DFT results

rigid-ion Morse (force field) predicts that scandium oxide in C2/m, monoclinic (uniaxial strain ε = -2.4% along [001]) has an atomic volume of 12.1 A^3/atom. Measurements on unstrained Sc2O3 (Ia-3) find a volume of 11.96 Å³/atom (diffraction).